Computed values

Task: estimate the PET-OMAD-S (machine-learned potential) result for tetragonal AlIn3Zn2Zr6 [I4mm, No. 107] (remark: without LO-TO splitting).
Answer: maximum zone-center phonon frequency (no LO-TO splitting) 275 cm^-1

Q: What does PBEsol give for orthorhombic As2BaCu4 [Cmmm, No. 65] (+2.4% biaxial strain in (100), no Poisson relaxation) (remark: without LO-TO splitting)?
A: The maximum zone-center phonon frequency (no LO-TO splitting) is 253 cm^-1.

Task: estimate the r2SCAN result for rhombohedral As3Ga2In5Sb4 [R3m, No. 160] (remark: without LO-TO splitting).
Answer: maximum zone-center phonon frequency (no LO-TO splitting) 243 cm^-1

Task: estimate the PBEsol result for orthorhombic In2O3 [Pbcn, No. 60] ((010) in-plane biaxial strain of -1.5%) (remark: without LO-TO splitting).
Answer: maximum zone-center phonon frequency (no LO-TO splitting) 614 cm^-1
As measured, unstrained In2O3 (cubic bixbyite, Ia-3) has a highest zone-centre phonon of 636.2 cm⁻¹ (single crystal, 10 K, Raman spectroscopy).

Q: What does PBEsol give for ScPdNi4 [F-43m] (-1.5% uniaxial strain along [110]) (remark: without LO-TO splitting)?
A: The maximum zone-center phonon frequency (no LO-TO splitting) is 385 cm^-1.

Task: estimate the r2SCAN result for monoclinic AlLa2LuO6 [P21/c, No. 14] (keeping the La2LuScO6 lattice) (remark: without LO-TO splitting).
Answer: maximum zone-center phonon frequency (no LO-TO splitting) 597 cm^-1

Task: estimate the PBEsol result for tetragonal Cl2Cs2I2Mg [I4/mmm, No. 139] (under uniaxial strain of -0.75% in the [100] direction) (remark: without LO-TO splitting).
Answer: maximum zone-center phonon frequency (no LO-TO splitting) 221 cm^-1

Q: What does r2SCAN give for Ca4NAsTe [Cmcm] (remark: without LO-TO splitting)?
A: The maximum zone-center phonon frequency (no LO-TO splitting) is 490 cm^-1.

Task: estimate the PET-MAD-S 1.6 (machine-learned potential) result for trigonal Cs3FH2 [P-3m1, No. 164] (remark: without LO-TO splitting).
Answer: maximum zone-center phonon frequency (no LO-TO splitting) 737 cm^-1

Q: What does HSE06 give for rhombohedral O3SiZn [R3c, No. 161] (remark: without LO-TO splitting)?
A: The maximum zone-center phonon frequency (no LO-TO splitting) is 852 cm^-1.

Q: What does PBEsol give for cubic Cu2InTa [Fm-3m, No. 225] (keeping the TaOs2In lattice) (remark: without LO-TO splitting)?
A: The maximum zone-center phonon frequency (no LO-TO splitting) is 159 cm^-1.

Task: estimate the r2SCAN result for Al3NP2 [P63mc] (at 2.5 GPa) (remark: without LO-TO splitting).
Answer: maximum zone-center phonon frequency (no LO-TO splitting) 769 cm^-1